Computed values

Crystal, Symmetry, System, Theory, Result, measured
rhombohedral AgSr3, "R-3c, rhombohedral", -, PBEsol, electronic density of states near the Fermi level (within about 0.4 eV) 0.899 states/eV per atom, -
tetragonal Ga2In2Ca, "I4/mmm, tetragonal", "(100) face, 6.8 Å thick film", PBEsol, electron work function 4.17 eV, -
monoclinic Zn3Hg2Se2S2Te, "Pm, monoclinic", -, Stillinger-Weber (force field), transverse wave speed cT in a polycrystalline solid 2.130 km/s; Debye temperature ΘD from the average sound velocity 243.8 K, -
CaSnN2, I-42d, "neutral Ca interstitial, 32-atom cell", MS0, calculated largest energy gap near the Fermi level 1.107 eV; calculated E_gap (HOMO-LUMO) 1.107 eV, undoped CaSnN2 (R-3m): band gap = 2.3 eV (UV-vis diffuse reflectance)
rhombohedral NiCoMo2Si2, "R3m, rhombohedral", -, PBEsol, mean atomic volume 13.9 Å^3/atom, -
tetragonal Ni2MoSi2, "P4/mbm, tetragonal", "point defect Si_Mo (q = 0), vs. pure elements, 30 atoms/cell", r2SCAN, E_form 2.35 eV, -
tetragonal GaPdNb, "I4mm, tetragonal", "(110) face, 10.2 Å thick film", r2SCAN, average nearest-neighbor distance 2.615 angstrom; slab thickness between the outermost nuclei 8.681 angstrom; minimum interatomic distance 2.477 angstrom, -
MnFe2Si, Fm-3m, "Pd substituting for Fe, 1 in 16", HSE06, electronic density of states near the Fermi level (within about 0.4 eV) 0.380 states/eV per atom; spin polarisation in the vicinity of the Fermi level -22.12 %; total spin magnetic moment of the cell 58.77 Bohr magnetons; maximum site-projected spin moment 3.200 Bohr magnetons, -
monoclinic Ag3ScAs2O8, "C2/m, monoclinic", "point defect N_O (site 1 of 3), 1 in every 16 substituted", r2SCAN, energy of substitution 4.46 eV, -
BaSbAs, P21/m, -, r2SCAN, minimum interatomic distance 2.526 angstrom, -
hexagonal SnAt2, "P6_3mc, hexagonal", -, rVV10, enthalpy of formation -0.60 eV per atom, -
Ba2AuCuAs2, P-6m2, "(11-20) surface, 6.6 Å film", vdW-DF-C09, valence band maximum below the vacuum level 3.20 eV, -